| Crystal | Space group | Case | Functional | Remark | Result | experimental value |
|---|---|---|---|---|---|---|
| Cu3Au-type Ni3Mn | - | - | LDA | - | electronic density of states near the Fermi level (within about 0.2 eV) 1.299 states/eV per atom; average v_F 1.966 10⁵ m/s; spin polarization near the Fermi level 21.94 %; maximum atom-resolved spin moment 2.764 μ_B | ordered moment 3.18 μB (powder, for Mn, ordered, W = 0.905, neutron diffraction) |
| Ti2La2O5S | #123 | - | PBE | - | electronic density of states near the Fermi level (within about 0.2 eV) 0.376 states/eV per atom | - |
| CuSiO3 | #31 | at 2 GPa | LDA | - | electronic density of states near the Fermi level (within about 0.2 eV) 0.331 states/eV per atom | - |
| AgCoMg2 | #123 | - | PBEsol | doubtful | electronic density of states near the Fermi level (within about 0.2 eV) 0.589 states/eV per atom | - |
| Hf4N3 | #139 | - | PBEsol | - | electronic density of states near the Fermi level (within about 0.2 eV) 0.426 states/eV per atom | - |
| Hf2Zr2NbN5 | R3m | -1.5% biaxial strain in the (0001) plane | PBE | - | electronic density of states near the Fermi level (within about 0.2 eV) 0.320 states/eV per atom; strain energy 7.704 meV/atom; direction-averaged in-plane stress σ_ip (positive for tension) -6.818 GPa | - |
| Fe2Ni2N | P4/mmm | - | PBE | - | electronic density of states near the Fermi level (within about 0.2 eV) 0.881 states/eV per atom; spin polarization near the Fermi level -64.97 %; maximum atom-resolved spin moment 2.756 μ_B | - |
| Al2W | #65 | - | r2SCAN | - | electronic density of states near the Fermi level (within about 0.2 eV) 0.579 states/eV per atom | - |
| CoIrRuTa | #47 | uniaxially strained by +3.6% along [010], zero transverse strain | PBE | - | electronic density of states near the Fermi level (within about 0.2 eV) 0.914 states/eV per atom; average v_F 3.649 10⁵ m/s; strain energy 21.91 meV/atom; applied uniaxial stress (σ > 0 for tension) 13.44 GPa | - |
| NbTi2N3 | #139 | (001) in-plane biaxial strain of +1.2% | optB88-vdW | - | electronic density of states near the Fermi level (within about 0.2 eV) 0.442 states/eV per atom | - |
| Ti4GaC2Bi | #187 | +0.75% [0001] uniaxial strain | r2SCAN | - | electronic density of states near the Fermi level (within about 0.2 eV) 0.449 states/eV per atom | - |
| VOS | #65 | - | PBE | - | electronic density of states near the Fermi level (within about 0.2 eV) 0.534 states/eV per atom; spin polarization near the Fermi level 71.30 %; maximum atom-resolved spin moment 1.320 μ_B | - |
| SnSi2 | Imma | +1.5% shear strain between [100] and [001] | PBE | - | electronic density of states near the Fermi level (within about 0.2 eV) 0.130 states/eV per atom; strain energy 0.880 meV/atom; shearing stress 0.744 GPa | - |
| PdRh | #123 | -2.4% [110] uniaxial strain | PBEsol | - | electronic density of states near the Fermi level (within about 0.2 eV) 1.811 states/eV per atom; average v_F 3.490 10⁵ m/s; strain energy 5.567 meV/atom; applied uniaxial stress (σ > 0 for tension) -4.793 GPa | - |
| B2 CoAl | Pm-3m | +0.75% uniaxial strain along [001] | PW91 | - | electronic density of states near the Fermi level (within about 0.2 eV) 0.414 states/eV per atom | - |
| D022 GaMn3 | #139 | - | PBE | - | electronic density of states near the Fermi level (within about 0.2 eV) 0.723 states/eV per atom; average v_F 3.150 10⁵ m/s; spin polarization near the Fermi level -51.91 %; maximum atom-resolved spin moment 3.169 μ_B | ordered moment 3 μB (powder, for Mn, neutron diffraction) |
| MoTiCN | #156 | - | SCAN | - | electronic density of states near the Fermi level (within about 0.2 eV) 0.869 states/eV per atom; average v_F 2.684 10⁵ m/s | - |
| BiInCu3Au | #187 | - | LAK | - | electronic density of states near the Fermi level (within about 0.2 eV) 0.274 states/eV per atom | - |
| Ta | #229 | (001) in-plane biaxial strain of +1% | PBEsol | - | electronic density of states near the Fermi level (within about 0.2 eV) 1.318 states/eV per atom; average v_F 6.069 10⁵ m/s; strain energy 2.664 meV/atom; direction-averaged in-plane stress σ_ip (positive for tension) 2.565 GPa | - |
| Pt3PdGeSi3 | Pm | +0.5% biaxial strain in the (010) plane | AM05 | - | electronic density of states near the Fermi level (within about 0.2 eV) 0.242 states/eV per atom; strain energy 0.501 meV/atom; direction-averaged in-plane stress σ_ip (positive for tension) 1.100 GPa | - |
| CoNiGeSi | P21 | -3% biaxial strain in the (010) plane | r2SCAN | - | electronic density of states near the Fermi level (within about 0.2 eV) 0.434 states/eV per atom | - |
| NbSrO3 | #221 | at 20 GPa | PBEsol+SOC | - | electronic density of states near the Fermi level (within about 0.2 eV) 0.211 states/eV per atom | - |
| TiTaAl4 | Amm2 | - | PBEsol | - | electronic density of states near the Fermi level (within about 0.2 eV) 0.417 states/eV per atom | - |
| InBN2 | P-6m2 | on the lattice of GaBN2 | LDA | - | electronic density of states near the Fermi level (within about 0.2 eV) 0.156 states/eV per atom; average v_F 3.779 10⁵ m/s | - |